formula  symmetry  lab value  method  result
Rb2In2(Te4O10)(TeO3)2  P-1  -  revTPSS  a 5.821 Å; b lattice parameter 7.681 Å; c 11.174 Å; unit cell angle ∠(b, c) 78.45 °; β angle 89.65 °; unit cell angle ∠(a, b) 72.07 °
paraguanajuatite (bismuth triselenide)  -  volume 28.38 Å³/atom (diffraction)  vdW-DF3-opt2  average volume per atom 28.7 Å³/atom
copper sulphate  Pnma  volume 11.36 Å³/atom (diffraction)  PBEsol  average volume per atom 11.4 Å³/atom
PbO-type ferrous selenide  -  volume 19.65 Å³/atom (293 K, diffraction)  PBE0  average volume per atom 24.9 Å³/atom
RbSb  P212121  a = 7.197, b = 7.315, c = 12.815 Å (diffraction, on the paper's own axes)  PBE+D3  a 7.206 Å; b lattice parameter 7.251 Å; c 12.750 Å
titanium(III) oxybromide  Pmmn  volume 18.77 Å³/atom (diffraction)  PBE0  average volume per atom 20.9 Å³/atom
Co2MnSn  Fm-3m  volume 13.57 Å³/atom (diffraction)  B3LYP  average volume per atom 15.0 Å³/atom
zincochromite (zinc chromite)  -  volume 10.32 Å³/atom (298 K, diffraction)  LAK  average volume per atom 10.6 Å³/atom